First-principles data

With r2SCAN, we obtain for a (110)-oriented surface of Sr3Sn5 in Cmcm a specific surface energy of 0.51 J m⁻².

Calculations on Y4NiS3 in P2/c with r2SCAN yield a ΔE_f of -1.79 eV atom⁻¹.

With r2SCAN+rVV10, we obtain for a (010)-oriented surface of MoP2 in Cmc21 a work function of 4.93 eV.

With Boltzmann equation in r2SCAN+U, with K's mass set to 6.9, we obtain for KCrO2 in P63/mmc (temperature: 300, mass of: K, mass: 6.9) (remark: without scattering by spins) a lattice thermal conductivity along the b axis at 300 K (BTE, r2SCAN+U) with the atomic mass of one element modified of 40.15 W m⁻¹ K⁻¹ and a phonon thermal conductivity in the c direction at 300 K from the BTE with r2SCAN+U force constants and an artificial mass for one element of 10.06 W m⁻¹ K⁻¹.

With r2SCAN+U, we obtain for BaHo2NiO5 in Immm (remark: 4f levels left out) a calculated minimum direct energy gap of 2.96 eV.

Calculations on YIrSi in Pnma with r2SCAN yield a rigidity modulus of 81 GPa and an elastic modulus (E) of 205 GPa.

When Ag2CrO4 (Pnma) is measured, the formation enthalpy is -731.5 kJ/mol, or -1.083 eV/atom (298 K, Barin's thermochemical tables). Calculations on Ag2CrO4 in Pnma with r2SCAN+rVV10 yield a ΔE_f of -1.19 eV atom⁻¹.

Calculations on a (001)-oriented surface of Pt5B2 in C2/m with r2SCAN yield a specific surface energy of 1.23 J m⁻².

Calculations on a (20-21)-oriented surface of SrZn2As2 in P-3m1 with r2SCAN yield a specific surface energy of 0.59 J m⁻².

As measured, GeO2 (rutile, P42/mnm) has a band gap of 4.68 eV (10 K, optical absorption). With HSE06, we obtain for alpha-PbO2-type GeO2 in Pbcn a calculated energy gap of 3.90 eV.

Calculations on zincblende Ge0.5Si0.5 with strained cells' levels (r2SCAN, without spin-orbit coupling) yield an electron DP constant of 3.5 eV.

Calculations on Sr3TiNb4O15 in Pc with r2SCAN yield a volume per atom of 13.4 Å³/atom.

With r2SCAN, we obtain for η2-CuAl a 300 K resistivity of 8-nm-wide square nanowires from r2SCAN, corrected for spin-orbit interaction where applicable of 17.2 μΩ cm, a Drude momentum relaxation time of electrons at 300 K in r2SCAN, with any spin-orbit coupling correction included of 22.1 fs, a phonon-limited resistivity at 77 K from the Ziman formula (r2SCAN, including any spin-orbit correction) of 0.56 μΩ cm, a plasma frequency (r2SCAN, with any SOC correction) of 6.81 eV, a temperature coefficient of the phonon-limited resistivity at 300 K of 0.386 % per K and a ρ_max/ρ_min over directions (r2SCAN, SOC-corrected where applicable) of 1.54.

In experiments on Pd7Se2 (P21/c), the volume is 15.45 Å³/atom (diffraction). With PBEsol, we obtain for Pd7Se2 in P21/c a volume per atom of 15.3 Å³/atom.

Calculations on Ta6Mo5Ir in Immm with r2SCAN yield a ΔE_f of -0.34 eV atom⁻¹.

Calculations on BiCrO4 in I41/amd with r2SCAN yield a volume per atom of 14.1 Å³/atom.

Calculations on Y3Pt4Ge6 in P21/m with r2SCAN, for the best-conducting or the mean polarisation (remark: above a zero of ε1 at 1.51 eV that is too damped to count) yield a ħω_p of the lowest plasmon (most conductive polarisation or polarisation average) of 16.73 eV.

Calculations on Zr2Ge in P-62m with r2SCAN yield a minimum over directions of the r2SCAN phonon-limited resistivity ρ at 300 K of 21.17 μΩ cm, a r2SCAN electrical resistivity anisotropy ratio (max/min) of 4.67, a phonon-limited resistivity at 77 K from the Ziman formula (r2SCAN) of 6.38 μΩ cm, a r2SCAN relative temperature coefficient of the electron-phonon resistivity, d(ln ρ)/dT, at 300 K of 0.366 % per K, an electron transport lifetime τ_tr at 300 K (Drude model, r2SCAN) of 13.8 fs and a r2SCAN plasma frequency of 2.82 eV.

Calculations on spinel CdFe2O4 in Fd-3m with r2SCAN+U yield a maximum local magnetic moment of 4.02 Bohr magnetons, a magnetisation μ_0M of 0.00 T and a FM stabilisation energy against the most favourable competing order of -19 meV per magnetic atom.

With r2SCAN, we obtain for TlY5Te5 in C2/m a volume per atom of 32.3 Å³/atom.

Calculations on lautite (CuAsS) in Pnma with G0W0@r2SCAN yield an inelastic lifetime τ of 2 eV electrons in the G0W0 approximation of 14.9 fs, an electron λ_inel (2 eV, G₀W₀) of 5.2 nm, an electron λ_inel (5 eV, G₀W₀) of 1.68 nm, a G0W0 quasiparticle lifetime of holes 2 eV below the Fermi level of 16.1 fs and a G0W0 hole inelastic mean free path at 2 eV of 3.9 nm.

Calculations on Hf2RuAl3 in P63/mmc with r2SCAN, with independent particles yield a film extinction coefficient at 193 nm of 2.17, a n (film, λ = 193 nm) of 2.20 and a layer thickness d (OD = 3, λ = 193 nm) of 48 nm.

Calculations on cubic Sr2Si (temperature: 900, bands: hse06, carriers: electrons, doping: 19) with strained cells' stresses (r2SCAN) yield a longitudinal modulus used as AMSET input of 57 GPa.

With r2SCAN+U with the gap of HSE06, with independent particles, we obtain for Al4V2O9 in P-3c1 a film extinction coefficient at 193 nm of 0.21 and a n (film, λ = 193 nm) of 2.15.

Calculations on a (101)-oriented surface of Ni7Sn8 in P2/m (NSP calculation) with r2SCAN yield a specific surface energy of 1.12 J m⁻².

Calculations on Nb2NiAl3 in R-3m with r2SCAN+rVV10 yield a ΔE_f of -0.56 eV atom⁻¹.

With HSE06, we obtain for Ba2Mg(BO3)2 in R-3m a calculated minimum direct energy gap of 6.61 eV.

Calculations on Ta4Ni3 in P6/mmm with r2SCAN yield a ΔE_f of -0.21 eV atom⁻¹.

With r2SCAN+rVV10, we obtain for MgHg4Te5 in I-4m2 a ρ of 7.06 g/cm³, an energy relative to competing phases of 7 meV/atom and an atomisation energy per atom of 2.06 eV atom⁻¹.

With r2SCAN, we obtain for a (100)-oriented surface of SrLaNiRuO6 in Pc (remark: may be polar) a specific surface energy of 1.38 J m⁻².

With Boltzmann equation in the hybrid HSE06, we obtain for Na3MoO4 in Pmn21 (temperature: 300) (remark: without scattering by spins, k-mesh untested) an average κ_L at 300 K (HSE06, BTE) of 3.65 W m⁻¹ K⁻¹, a lowest directional lattice thermal conductivity at 300 K from the Boltzmann transport equation with HSE06 of 2.98 W m⁻¹ K⁻¹ and a ratio of maximum to minimum directional lattice thermal conductivity at 300 K from the Boltzmann transport equation with HSE06 of 1.35.

Calculations on Sr3CuZn2 in Pnma with r2SCAN yield a magnetization M of 0.00 μB per atom.